Calculated properties

Crystal  Symmetry  System  Method  Remark  Volume [Å³ per atom]  observed
orthorhombic Y$_3$CuAg$_2$Mg$_3$  Amm2  -  PET-OMAD-S (machine-learned potential)  -  21.9  -
tetragonal Cs$_2$HgO$_2$  I4/mmm  +1% isotropic strain within the (001) plane  PBE  -  30.6  unstrained Cs2HgO2 (I4/mmm): volume 27.46 Å³/atom (diffraction)
tetragonal Si$_5$C$_3$Ge$_2$  I-4m2  -3% isotropic strain within the (001) plane  SevenNet-0 (machine-learned potential)  doubtful: it relaxed to a cell whose proportions differ from the given one's by over 8%  13.7  -
rhombohedral ordered Hf$_{0.4}$Zr$_{0.6}$S$_2$  R-3m  -  PBE  -  20.3  -
Cu2ZnHfSe4  I-4  +1% uniaxial strain along [001]  MACE-MPA-0 (machine-learned potential)  -  23.7  -
w-AlN  -  uniaxial [0001] strain of +2%  MEAM (force field)  -  10.5  unstrained AlN (P63mc): volume 10.43 Å³/atom (diffraction)
trigonal MgZnPI  P3m1  P = 4 GPa  PBE+D3  -  25.5  -
orthorhombic NaAuO  Pnma  P = 8 GPa  r2SCAN  -  13.2  -